Computed values

Ge3Si3N8 (P-6), +1% biaxial strain in the (0001) plane; PBEsol; volume per atom: 11.7 Å3/atom
InN4Sc3 (C2/c); r²SCAN; volume per atom: 11.7 Å3/atom
NiPd2Sn (Pmmn); PBEsol; volume per atom: 14.7 Å3/atom
InN (F-43m); PBE; volume per atom: 16.5 Å3/atom [observed: InN (P63mc): volume = 15.39 Å³/atom (diffraction)]
BCT-zinc(II) oxide, -1.5% [100] uniaxial strain; PET-OMat-S (machine-learned potential); volume per atom: 12.9 Å3/atom [observed: unstrained ZnO (P63mc): volume = 11.90 Å³/atom (293 K, diffraction)]
GeSiTi (Fdd2), (001) plane strained biaxially by -1.6%; PBE; volume per atom: 14.8 Å3/atom
Ga2Se2Te (R-3m); rev-vdW-DF2; volume per atom: 23.8 Å3/atom [observed: Ga2Se2Te (I41md): volume = 28.26 Å³/atom (diffraction)]
Cu3PSb (Pmm2); PBE; volume per atom: 17.3 Å3/atom
AlIn6Sb7 (Cm); PBE; volume per atom: 35.5 Å3/atom
Ag4Al5Cu (P-6m2), -1.5% [0001] uniaxial strain; PBEsol; volume per atom: 15.6 Å3/atom
manganese(II) sulfide (MnS) (I-4m2), (001) plane strained biaxially by -0.75%; PET-OMat-S (machine-learned potential); volume per atom: 22.5 Å3/atom [observed: unstrained MnS (F-43m): volume = 21.95 Å³/atom (diffraction)]
lead scandium niobate (Pb2ScNbO6) (Amm2); AM05; volume per atom: 13.8 Å3/atom
HfNbO4 (P-4m2), +2% [001] uniaxial strain; PET-OMat-S (machine-learned potential); volume per atom: 11.3 Å3/atom
cubic lead hafnate; PBE; volume per atom: 14.3 Å3/atom [observed: PbHfO3 (Pbam): volume = 13.97 Å³/atom (diffraction)]
TiNb2TaO8 (Pm); SevenNet-l3i5 (machine-learned potential); volume per atom: 11.9 Å3/atom
Al2InN3 (Cmc21), +0.75% [001] uniaxial strain; PBEsol; volume per atom: 12.0 Å3/atom
Au2CdLiPt4 (Pmmm), (001) plane strained biaxially by +1.2%; LDA; volume per atom: 15.4 Å3/atom
SiGe (R-3m), -1% uniaxial strain along [11-20]; PBE; volume per atom: 22.0 Å3/atom
GaP4Y3 (Pm-3m); PBEsol; volume per atom: 21.3 Å3/atom
Pb3SnTe4 (R3m); r²SCAN; volume per atom: 34.6 Å3/atom
InMnO3 (P63/mmc), (0001) plane strained biaxially by -1.6%; PBE+U (remark: not the ground state); volume per atom: 12.0 Å3/atom
Zn3O2S (Imm2); PBE; volume per atom: 14.5 Å3/atom
CaCuZn4 (Cmmm), (001) plane strained biaxially by +1.5%; PET-MAD-S 1.6 (machine-learned potential); volume per atom: 16.8 Å3/atom
AgMnO2 (R-3m); PBEsol; volume per atom: 11.2 Å3/atom
Cr7W6 (R-3m); PBE; volume per atom: 13.7 Å3/atom
FePdCo2 (I4/mmm); r²SCAN; volume per atom: 12.3 Å3/atom
Al2GaN4Sc (P3m1); LDA; volume per atom: 11.3 Å3/atom
Al2PAs (R3m), +1.2% biaxial strain in the (0001) plane; PBEsol; volume per atom: 22.0 Å3/atom
Al10TiW (P312), -3% [0001] uniaxial strain; PET-OMAD-S (machine-learned potential); volume per atom: 15.2 Å3/atom
BAl2PAs2 (Imm2); PET-OMAD-S (machine-learned potential); volume per atom: 18.6 Å3/atom
Si2Sn (C2/m); LDA; volume per atom: 23.4 Å3/atom
stannic oxide (SnO2) (I4/m); rigid-ion Morse (force field); volume per atom: 13.9 Å3/atom [observed: SnO2 (P42/mnm): volume = 11.92 Å³/atom (diffraction)]